Q: What does GGA-PBE give for Pb1 S1 Se1 Zn1 (#160)?
A: The atomic volume is 29 Å^3/atom.

Q: What does r²SCAN give for ZrNb5N6 (R32) (at 3 GPa)?
A: The atomic volume is 11 Å^3/atom.

Q: What does GGA-PBEsol give for In1 N3 Sc2 (#164) (-2% biaxial strain in the (10-10) plane)?
A: The atomic volume is 11 Å^3/atom.

Task: estimate the PET-OMat-S (machine-learned potential) result for ordered Ge0.5SiSn0.5C (#44) (-0.75% biaxial strain in the (010) plane).
Answer: atomic volume 15 Å^3/atom

Q: What does DFT-LDA give for Fe1 Ru1 Te4 (#10) (+2% uniaxial strain along [010])?
A: The atomic volume is 21 Å^3/atom.

Q: What does PBE+D3 give for ordered Al0.5Ga1.5O3 (#146) (+2% biaxial strain in the (0001) plane)?
A: The atomic volume is 10 Å^3/atom.

Task: estimate the MACE-MPA-0 (machine-learned potential) result for B2 AlRu (#221).
Answer: atomic volume 14 Å^3/atom
As measured, AlRu (Pm-3m) has a volume of 13.39 Å³/atom (diffraction).

Task: estimate the r²SCAN result for WRu (P4/mmm).
Answer: atomic volume 15 Å^3/atom

Q: What does PBE+D3(BJ) give for Au1 O2 V1 (#166) (+1.5% uniaxial strain along [0001])?
A: The atomic volume is 13 Å^3/atom.

Task: estimate the GFN1-xTB (tight binding) result for ordered AlAs0.75Sb0.25 (#160) (+1% biaxial strain in the (0001) plane).
Answer: atomic volume 23 Å^3/atom

Task: estimate the PET-MAD-S 1.6 (machine-learned potential) result for Mg3 Pb5 S7 Se1 (#160).
Answer: atomic volume 24 Å^3/atom

Task: estimate the GGA-PBEsol result for Ni1 Pt1 (#166).
Answer: atomic volume 13 Å^3/atom

Q: What does GGA-PBEsol give for Ge2 Ru1 Si2 Zr1 (#5) (-2% uniaxial strain along [010])?
A: The atomic volume is 15 Å^3/atom.

Q: What does GGA-PBE give for Hg4S2SeTe (P3m1) (P3m1 order with 30% unlike pairs)?
A: The atomic volume is 31 Å^3/atom.

Task: estimate the GGA-PBEsol result for In1 O1 P2 Ta1 (#12) (at 12 GPa).
Answer: atomic volume 17 Å^3/atom

Q: What does vdW-DF-C09 give for Cl1 Nb1 P1 (#187)?
A: The atomic volume is 19 Å^3/atom.